With r2SCAN meta-GGA, we obtain for the (010) Y6AsSb5 surface in #12 (slab thickness = 19.3 Å) a γ_surf of 1.10 J/m^2.
Calculations on the point defect La_Zr in Zr2Al4C5 in #166 (1 out of 8) with DFT (PBEsol) yield a substitutional energy of 3.71 eV.
With r2SCAN meta-GGA, we obtain for the (101) HfCuP2 surface in #129 (slab thickness = 9.9 Å) a work function Φ of 5.04 eV.
With r2SCAN meta-GGA, we obtain for FeNb2Ta3 in #65 an electronic DOS in a window of about ±0.2 eV centered on the Fermi energy of 1.022 states/eV per atom, a near-EF spin polarization of 9.20 % and a largest atomic spin magnetic moment of 1.862 μB.
Calculations on the (100) surface of Ag2Zn2Sn in P4/mbm (11.7 Å film) with DFT (PBEsol) (remark: doubtful) yield an electronic DOS in a window of about ±0.2 eV centered on the Fermi energy of 0.248 states/eV per atom.
Calculations on the neutral point defect N_i in Zr6CN in #163 (32-atom cell, μi = μi(pure element)) with HSE06 hybrid DFT (remark: doubtful: it includes the strain energy of another functional's geometry) yield an E_form of -3.57 eV.
Calculations on the (110) surface of FeCo2Pt in P4mm (7.4 Å film) with DFT (PBEsol) yield a work function Φ of 4.99 eV.
Calculations on Ru4CoAl5 in P4/mmm with r2SCAN meta-GGA yield an electronic DOS in a window of about ±0.2 eV centered on the Fermi energy of 0.672 states/eV per atom.
With HSE06 hybrid DFT, we obtain for the (010) surface of In2CrTeO8 in Cmmm (3.4 Å film) a largest atomic spin magnetic moment of 1.913 μB.
With HSE06 hybrid DFT, we obtain for the (100) Cu5CsSe3 surface in #51 (slab thickness = 19.8 Å) a theoretical electronic band gap of 0.78 eV. In the lab, bulk Cu5CsSe3 (Pmma) shows a band gap of 1.4 eV (optical absorption).
Calculations on a two-dimensional crystal of TaZr2Se5Te in #8 (1-layer slab) with optPBE-vdW (remark: doubtful) yield a work function Φ of 5.10 eV.
Calculations on the (11-20) Co2RuMo3Si3 surface in #156 (slab thickness = 5.9 Å) with r2SCAN meta-GGA yield a γ_surf of 2.32 J/m^2.
Calculations on Ga6PdPtBa2 in #166 with rev-vdW-DF2 yield an electronic DOS in a window of about ±0.4 eV centered on the Fermi energy of 0.310 states/eV per atom.
Calculations on the (001) RbSb surface in #19 (slab thickness = 12.7 Å) with HSE06 hybrid DFT yield a conduction band minimum below the vacuum level of 1.14 eV.
With r2SCAN meta-GGA, we obtain for the (110) SnK2Br4 surface in #12 (slab thickness = 8.1 Å) a γ_surf of 0.12 J/m^2.
Calculations on the (11-20) CoSrSeO6 surface in #149 (slab thickness = 4.9 Å) with HSE06 hybrid DFT yield a valence band maximum below the vacuum level of 8.16 eV.
With DFT (PBEsol), we obtain for a film, in (101) orientation, of Mn2WTa3 (approx. thickness: 12 Å, orientation: {310} (parent cubic basis), substitution: Fe for outermost Mn) a work function Φ of 4.32 eV.
Calculations on the (0001) PtRh3 surface in #194 (slab thickness = 8.8 Å) with DFT (PBEsol) yield an electronic DOS in a window of about ±0.2 eV centered on the Fermi energy of 2.051 states/eV per atom.
With DFT (PBEsol), we obtain for the (010) SiC surface in #8 (slab thickness = 5.9 Å) a valence band maximum below the vacuum level of 4.87 eV. Measurements on SiC (cubic, F-43m) find an ionisation energy of 7 eV (photoemission threshold).
With MACE-MPA-0 (machine-learned potential), we obtain for NiTiGe2 in #129 a V/N of 14.9 Å³ per atom.
With r2SCAN meta-GGA, we obtain for the point defect Si_P (next to 4 Al) in Al2GaInP4 in #17 (1 out of 16) a substitutional energy of 2.81 eV.
Calculations on a neutral In interstitial in La9In3O2 in P-3m1 (28-atom cell) with HSE06 hybrid DFT yield an electronic DOS in a window of about ±0.4 eV centered on the Fermi energy of 0.661 states/eV per atom.
Calculations on the point defect Ni_Co in Al2Cu2Co in #107 (1 out of 5) with r2SCAN meta-GGA yield a substitutional energy of -0.65 eV.
With DFT (PBEsol), we obtain for the (11-20) Bi2CaLi2Na2 surface in #166 (slab thickness = 12.3 Å) a valence band maximum below the vacuum level of 3.71 eV.